{"compound": "scheelite-type LuPO4", "experiment": "LuPO4 (I41/amd): formation enthalpy -1956 kJ/mol (powder, 298.15 K, oxide-melt solution calorimetry)", "method": "WC", "remark": "doubtful: it includes the strain energy of another functional's geometry", "heat of formation [eV/atom]": -2.94}
{"compound": "Zr6PtPd", "space_group": "I4/mmm, #139", "method": "MACE-MPA-0 (machine-learned potential)", "heat of formation [eV/atom]": -0.45}
{"compound": "Lu12AsPS8", "space_group": "Amm2, #38", "method": "PBEsol", "heat of formation [eV/atom]": -1.70}
{"compound": "fluorite CeO2", "experiment": "formation enthalpy -1088.7 kJ/mol, or -3.7612 eV/atom (298 K)", "method": "HSE06", "heat of formation [eV/atom]": -3.69}
{"compound": "VRu2Ga", "space_group": "P42/mmc, #131", "method": "optB88-vdW", "remark": "doubtful: it includes the strain energy of another functional's geometry", "heat of formation [eV/atom]": -0.36}
{"compound": "La4Pd2Ag5", "space_group": "P2/m, #10", "method": "vdW-DF-cx", "remark": "doubtful: it includes the strain energy of another functional's geometry", "heat of formation [eV/atom]": -0.37}
{"compound": "Ba2SrCu3As3", "space_group": "R32", "method": "HSE06", "heat of formation [eV/atom]": -0.91}
{"compound": "In2Ga3AsSb4", "space_group": "R3m, #160", "method": "LDA", "remark": "doubtful: it includes the strain energy of another functional's geometry", "heat of formation [eV/atom]": -0.13}
{"compound": "Fe2Ga2S5", "space_group": "P-3m1", "method": "r2SCAN+rVV10", "remark": "not the ground state", "heat of formation [eV/atom]": -0.70}
{"compound": "Mg3Y4Co2", "space_group": "P2/m", "method": "PET-OMat-S (machine-learned potential)", "heat of formation [eV/atom]": -0.18}
{"compound": "AlS", "space_group": "Pnnm, #58", "method": "PBEsol", "heat of formation [eV/atom]": -0.81}
{"compound": "Cs2AgBiI4Br2", "space_group": "I4/mmm, #139", "method": "PBEsol", "heat of formation [eV/atom]": -1.11}
{"compound": "Mg2Ni4C", "space_group": "I41/amd, #141", "method": "MACE-MPA-0 (machine-learned potential)", "heat of formation [eV/atom]": -0.17}
{"compound": "TiCoGe2", "space_group": "P4/nmm, #129", "method": "r2SCAN+rVV10", "heat of formation [eV/atom]": -0.39}
{"compound": "In5As2Sb3", "space_group": "C2/m", "method": "HSE06", "remark": "doubtful: it includes the strain energy of another functional's geometry", "heat of formation [eV/atom]": -0.03}
{"compound": "CaLaCo4As4", "space_group": "P4/mmm, #123", "method": "LDA", "remark": "doubtful: it includes the strain energy of another functional's geometry", "heat of formation [eV/atom]": -0.70}
{"compound": "Cs4ZnCdSb2H2", "space_group": "Pm", "method": "LDA", "heat of formation [eV/atom]": -0.38}
{"compound": "In3Al2GaN5As", "space_group": "Cm, #8", "method": "BLYP", "remark": "doubtful: it includes the strain energy of another functional's geometry", "heat of formation [eV/atom]": -0.31}
{"compound": "Ni3RuCo4Si3Ge", "space_group": "Pm, #6", "method": "PBEsol", "heat of formation [eV/atom]": -0.45}
{"compound": "ordered Nb3Al0.5Ga0.5", "space_group": "Pm-3, #200", "method": "r2SCAN", "heat of formation [eV/atom]": -0.24}
{"compound": "MgCu2SiSTe3", "space_group": "Cm, #8", "method": "BEEF-vdW", "heat of formation [eV/atom]": -0.36}
{"compound": "Zr3S2TeSe3", "space_group": "P1, #1", "method": "rev-vdW-DF2", "heat of formation [eV/atom]": -1.40}
{"compound": "ordered Cd0.5Hg0.5O", "space_group": "R-3m, #166", "method": "LDA", "heat of formation [eV/atom]": -0.91}
{"compound": "V6CrOs3Ru2", "space_group": "Immm", "method": "r2SCAN+rVV10", "heat of formation [eV/atom]": -0.32}